Simulation summary

Q: What does HSE06 give for Zr substituting for Fe (4-fold site) in magnetite (Fe3O4) (Fd-3m) (1 in 12) (remark: doubtful: it includes the strain energy of another functional's geometry)?
A: The energy of substitution is -4.76 eV.

Task: estimate the optB86b-vdW result for a thin (111)-oriented layer of ordered W0.5Mo0.5 (around 7 Å in thickness).
Answer: work function φ 4.44 eV

Q: What does HSE03 give for the (100) surface plane of Mn-Pd-Ag compound Mn2Pd6Ag (#12) (8.2 Å thick film) (remark: not the ground state)?
A: The work function φ is 4.30 eV.

Q: What does HSE06 give for GeGa2Te4 (#82)?
A: The theoretical energy band gap is 0.77 eV.

Q: What does r²SCAN give for Cl substituting for F in a sheet of AcFBrI (1 in 9)?
A: The energy of substitution is 3.20 eV.

Q: What does PET-OMat-S (machine-learned potential) give for the Ni_Ta defect in alpha-tantalum hemicarbide (site fraction 1/18)?
A: The energy of substitution is 2.11 eV.

Task: estimate the HSE06 result for Ag4Ge2S4TeSe (#8).
Answer: formation energy -0.27 eV/atom

Q: What does HISS give for a (101)-oriented D1a WNi4 surface (11.9 Å thick film)?
A: The work function φ is 4.63 eV.

Task: estimate the PBEsol result for the (100) surface of CsCu5Se3 (Pmma) (9.9 Å film).
Answer: ionisation energy 4.02 eV

Task: estimate the MS-PBEl result for the (100) surface plane of lanthanum gallium silicide (La3GaSi) (#11) (13.7 Å thick film) (remark: doubtful: it includes the strain energy of another functional's geometry).
Answer: surface energy γ 1.00 J m⁻²

Task: estimate the SevenNet-l3i5 (machine-learned potential) result for the neutral Sn_i defect in Pd-Ni-Sn compound Pd3NiSn6 (#14) (40-atom supercell, referenced to the pure elements).
Answer: energy of formation 0.54 eV

Task: estimate the PET-OMat-S (machine-learned potential) result for the Hf-Pd-Ni-Al compound HfPdNiAl (#186).
Answer: bulk modulus 147 GPa

Task: estimate the MS-B86bl result for a neutral Cu vacancy in Nb5Pt4Cu (P4/mmm) (40-atom cell) (remark: doubtful).
Answer: N(E) within ~0.4 eV of EF 0.760 states/eV per atom

Q: What does r²SCAN give for the Pt-Co-Ni-Cu compound Pt4CoNiCu8 (#10)?
A: The N(E) within ~0.4 eV of EF is 0.493 states/eV per atom, the spin polarisation near the Fermi level is -27.81 %, the largest local magnetic moment (spin contribution) is 1.974 μ_B and the mixing enthalpy with respect to R-3m Pt2NiCu4 and R-3m Pt2CoCu4 is -0.984 meV atom⁻¹.

Q: What does rev-vdW-DF2 give for the (100) surface of BaCu2Si (Pmmn) (12.5 Å film)?
A: The surface energy γ is 0.92 J m⁻².

Task: estimate the SevenNet-l3i5 (machine-learned potential) result for the (001) surface of Pt2Ag3 (I4/mmm) (10.3 Å film).
Answer: surface energy γ 1.20 J m⁻²

Q: What does r²SCAN give for nickel rhodium fluoride (NiRhF6) (#148)?
A: The a-axis length is 4.916 Å, the c-axis length is 13.47 Å, the theoretical density is 4.869 g/cc, the average nearest-neighbor distance ⟨dNN⟩ is 1.932 Å and the minimum nearest-neighbour distance is 1.927 Å.

Task: estimate the r²SCAN result for the Zr-Zn-Al-Sn compound Zr4Zn6AlSn5 (#69).
Answer: theoretical density 7.502 g/cc, average nearest-neighbor distance ⟨dNN⟩ 2.923 Å, a-axis length 8.472 Å, b-axis length 8.624 Å, c-axis length 16.70 Å and average distance between Al and its 12 nearest neighbours 2.987 Å

Task: estimate the r²SCAN result for the neutral v_C defect (next to 5 Nb and 1 Ti) in titanium niobium tantalum carbide (TiNb4TaC6) (#1) (36-atom supercell, referenced to the pure elements).
Answer: energy of formation 0.33 eV

Q: What does r2SCAN+SOC give for BeHgS2 (Pmn21) (remark: doubtful: it includes the strain energy of another functional's geometry)?
A: The formation energy is -0.68 eV/atom.

Q: What does WC give for GaAl3As2SbP (#6) (remark: doubtful: it includes the strain energy of another functional's geometry)?
A: The mixing enthalpy with respect to Pm GaAl3As2Sb2 and Pm GaAl3As2P2 is 25.69 meV atom⁻¹.

Q: What does HSE06 give for the Hg_Sb defect in trigonal cesium antimony chloride (#164) (site fraction 1/4)?
A: The theoretical widest DOS gap near the Fermi level EF is 2.315 eV.
In experiments on undoped Cs3Sb2Cl9 (P-3m1), the optical gap is 2.96 eV (powder, absorption edge).

Q: What does HSE06 give for ZrCrTa2C4 (C2/m)?
A: The N(E) within ~0.4 eV of EF is 0.157 states/eV per atom, the spin polarisation near the Fermi level is -28.71 % and the largest local magnetic moment (spin contribution) is 2.612 μ_B.

Task: estimate the rev-vdW-DF2 result for the Ca_Sr defect in barium strontium rhodium germanide (BaSrRhGe) (#160) (site fraction 1/7) (remark: doubtful: it includes the strain energy of another functional's geometry).
Answer: energy of substitution -0.02 eV